DFT results

Calculations on rubidium zinc bromide (RbZn2Br5) (C2) with DFT-r2SCAN (remark: doubtful) yield a reciprocal of the direction-averaged inverse hole effective mass of 1.430 m0. As measured, MoSe2 (P63/mmc) has a hole mass of 0.6 m_e (monolayer, 80 K, micro-ARPES). With GFN1-xTB (tight binding), we obtain for 3R-MoSe2 (R3m) (ε_[0001] = +2%, uniaxial) (remark: doubtful: it relaxed to a cell whose proportions differ from the given one's by over 8%) a reciprocal of the direction-averaged inverse hole effective mass of 1.601 m0, a total energy per atom referenced to zero strain of 1.408 meV per atom and a stress along the uniaxial loading direction (positive for tension) of 1.080 GPa.